Experiment gives ZnSe (P63mc) a volume of 22.39 Å³/atom (diffraction).
Task: estimate the DFT (PBEsol) result for 2H-zinc monoselenide.
Answer: V/N 22.4 Å^3/atom

Task: estimate the DFT-LDA result for TiW2N3 in P-6m2.
Answer: near-Fermi-level density of states (DOS, window half-width ≈ 0.2 eV) 0.354 states/eV per atom